First-principles data

rVV10 gives Bi8 Te3 (R3̄m, No. 166) a calculated gap between filled and empty levels of 0.000 eV.
HSE06 predicts that a neutral Pu vacancy in PuCl3 (P63/m) (24-atom cell) has a net spin moment of the cell of 22 μB and a largest spin moment on one atom of 4.420 μB.
HISS predicts that Nb2 Pd1 S6 (C2/m, No. 12) has a density of states within about 0.4 eV of the Fermi level of 0.040 states/eV per atom.
rVV10 predicts that a 2D slab of Nb1 Se6 Zr2 (C2/m, No. 12) (1 monolayer) has a work function of 5.26 eV.
HSE06 predicts that Cu1 In1 S1 Te1 (Cc, No. 9) has a shortest distance between two atoms of 2.332 Å.
r2SCAN gives Co substituting for Ni (5-fold site) in ScNi2Ge3 (Fmmm) (1 in 8) a density of states within about 0.4 eV of the Fermi level of 0.510 states/eV per atom.
r2SCANh gives RuAl2 (I4/mmm) (remark: doubtful) a calculated widest gap near the Fermi level of 0.452 eV and a calculated gap between filled and empty levels of 0.452 eV. Experimentally, RuAl2 (Fddd) has a band gap of 0.3 eV (polycrystal, 95% dense, Arrhenius fit of resistivity above 500 K).
HSE06 gives the (112̄0) face of Al2 As5 B1 Ga2 (R3m, No. 160) (3.9 Å thick film) a calculated smallest direct gap of 2.413 eV.
HISS predicts that a 2D slab of 14H polytype of PbI₂ (3 monolayers) has an electron affinity of 3.72 eV.
HSE06 predicts that Ni1 Pt1 Ru6 W4 (P1, No. 1) has a density of states within about 0.4 eV of the Fermi level of 0.714 states/eV per atom and an energy of mixing from W2Ru3Ni and W2Ru3Pt in the Cm structure of -0.421 meV/atom.
HSE06 gives the (112̄0) face of Ca1 Ge1 O6 Se1 (P312, No. 149) (4.9 Å thick film) a mean distance to the nearest neighbour of 1.761 Å, a distance between the film's outermost nuclei of 4.160 Å and a shortest distance between two atoms of 1.624 Å.
PBEsol predicts that B1 Ga7 Ta2 W4 (C2, No. 5) has a density of states within about 0.4 eV of the Fermi level of 0.477 states/eV per atom.
HSE06 gives the (1 0 0) face of Co2 Pd1 Pt1 (P4/nmm, No. 129) (4.0 Å thick film) a net moment of 1.29 μB/atom.
PBEsol gives RhPtNiAl3 (P4mm) an energy of formation of -0.90 eV/atom.
r2SCAN predicts that the (0 0 1) face of Ge2 Si1 (P2₁, No. 4) (hydrogen-terminated film, 11.7 Å thick) has a calculated band gap of 1.53 eV.
HISS gives the (1 1 0) face of Pd1 Rh3 (P4/mmm, No. 123) (7.6 Å thick film) (remark: doubtful) a density of states within about 0.2 eV of the Fermi level of 0.878 states/eV per atom.